Simulation summary

We ran r2SCAN meta-GGA on LaBN$_2$ (#166) and found that its E$_f$ is -1.47 eV atom⁻¹.
We ran r2SCAN+D4 on ThNCl (#129) (remark: without LO-TO splitting) and found that its highest Γ-point phonon frequency is 574 cm^-1.
We ran DFT (PBEsol) on Au2Ga2Sb (I4/mmm) (wavelength: 633, thickness: 10) and found that its CIE b* is 0.00, its C* is 0.00, its α$_{sol}$ (flat surface) is 24 %, its visible light transmission (VLT) at 10 nm film thickness is 17 %, its hyperbolic bandwidth is 0.00 eV and its ΔR between polarizations at 633 nm is 20 points.
We ran r2SCAN+rVV10 on CuY$_2$RbSe$_4$ (#63) and found that its calculated band gap is 1.06 eV.
We ran r2SCAN meta-GGA on TcIr2 (I4/mmm) and found that its magnetic moment is 0.00 μB per atom.
When K$_2$CsAs$_7$P$_4$ (#1) is calculated with HSE06 hybrid DFT, the calculated band gap is 2.25 eV.
When NiMn$_3$Ti$_2$C (#123) is calculated with r2SCAN, from the Fermi surface, the direction-averaged plasma frequency is 3.28 eV.
We ran r2SCAN meta-GGA on MoTa$_2$S$_6$ (#189) and found that its calculated band gap is 0.00 eV.
When HBO2 (P21) is calculated with HSE06 hybrid DFT, the calculated minimum direct band gap is 9.15 eV.
When PdIBr (P21/c) is calculated with HSE06+D3, the calculated minimum direct band gap is 2.03 eV, the mass density is 6.14 g/cm3 and the formation energy ΔE$_{cp}$ relative to the most competing phases is -15 meV atom⁻¹.
We ran HSE06 hybrid DFT on Ba$_2$NaAs (#166) and found that its magnetic moment is 0.00 μB per atom.
When NaBrCl4 (P4/mbm) is calculated with HSE06 hybrid DFT, the calculated band gap is 2.99 eV.
When Ga$_2$HgPt$_3$ (#191) is calculated with phonons alone in r2SCAN, at 300 K, the electronic mean free path ℓ at T = 300 K calculated with r²SCAN is 13.8 nm.
We ran DFT (PBEsol) on Tl$_3$MgCa$_2$ (#123) and found that its E$_f$ is -0.37 eV atom⁻¹.
We ran r2SCAN meta-GGA on NbScO$_3$F$_2$ (#7) and found that its volume is 13.1 Å^3/atom.
We ran HSE06 hybrid DFT on Cs3P11 (R32) and found that its calculated band gap is 2.63 eV.
We ran r2SCAN+rVV10 on rhombohedral GeTe and found that its hole effective mass in the heaviest direction is 0.21 mₑ, its splitting between the top two valence bands at the VBM is 1.61 eV, its minimum interband spacing to the next-higher band over near-edge electron states is 0.23 eV, its closest approach in energy of the top valence band to the next lower band around the VBM is 1.48 eV and its heaviest directional mass among electrons and holes is 0.32 mₑ. When it is measured, the hole mass is 0.3 m_e (2e+20 carriers per cm³, density-of-states).
We ran at 0 K, the Pockels tensor on AlCsCl$_4$ (#62) and found that its largest component of the clamped Pockels tensor is 0.00 pm/V, its max. n³r^S/ε (ε parallel to the field) is 0.00 pm/V and its maximum clamped electro-optic figure of merit n³r is 0.0 pm/V.
When Nb$_2$AgNaO$_6$ (#146) is calculated with r2SCAN meta-GGA, the volume is 12.1 Å^3/atom.
We ran r2SCAN meta-GGA on Mg2FeH6 (Fm-3m) and found that its E$_f$ is -0.32 eV atom⁻¹. Experiment gives Mg2FeH6 (Fm-3m) a formation enthalpy of -232.2 kJ/mol.
We ran HSE06 hybrid DFT on AgRb$_3$Cs$_2$Sb$_2$ (#166) and found that its calculated minimum direct band gap is 1.60 eV and its calculated band gap with SOC is 1.42 eV.
When 2H-NbLiS$_2$ is calculated with HSE06 with spin-orbit coupling, the ΔE$_g$ (smallest vertical gap minus band gap, HSE06 with SOC) is 0.78 eV and the HSE06 band gap reduction due to spin-orbit coupling is 0.00 eV.
When NaGeH$_2$O (#166) is calculated with DD-RSH-CAM with spin-orbit coupling, the calculated band gap is 2.72 eV.
When ULi$_3$O$_4$ (#221) is calculated with r2SCAN+U, the calculated minimum direct band gap is 0.57 eV.
We ran r2SCAN meta-GGA on the (03-32) surface of LiMgAlH6 (P321) and found that its ionization potential is 5.83 eV.
When RbSiH$_3$ (#160) is calculated with GW (G₀W₀@r2SCAN), the calculated band gap is 5.02 eV.
We ran DFT (PBEsol) on Ir$_2$LaB$_2$ (#139) and found that its mass density is 11.93 g/cm3 and its DOS(E$_F$) is 0.31 per eV per atom.
When GaMg$_2$Li (#225) is calculated with r2SCAN, for the best-conducting or the mean polarisation, the lowest plasmon energy (best-conducting or mean polarization) is 12.21 eV.
When PbInBaH (#160) is calculated with HSE06 hybrid DFT, the calculated band gap is 0.00 eV.
We ran r2SCAN meta-GGA on CaLi$_2$SiO$_4$ (#31) and found that its maximum thickness-mode coupling k_t² for longitudinal bulk acoustic waves is 4.4 %, its d$_{33}$,max is 16.4 pC/N, its largest e$_{33}$ over all crystal orientations is 0.79 C/m2, its largest thin-film transverse piezoelectric coefficient e31,f is 1.28 C/m2, its largest g$_{33}$ over all crystal orientations is 141.4 mV m/N and its max. harvester FoM e$_{31}$,f²/ε is 16.5 GPa.
We ran HSE06 with spin-orbit coupling on SnS (Ama2) and found that its calculated band gap is 0.64 eV. Measurements on SnS (orthorhombic (GeS-type, Pnma)) find a band gap of 1.16 eV (single crystal, 20 K, x-polarised optical absorption).
We ran r2SCAN+rVV10 on LiAlCl4 (Pc) and found that its magnetic moment is 0.00 μB per atom.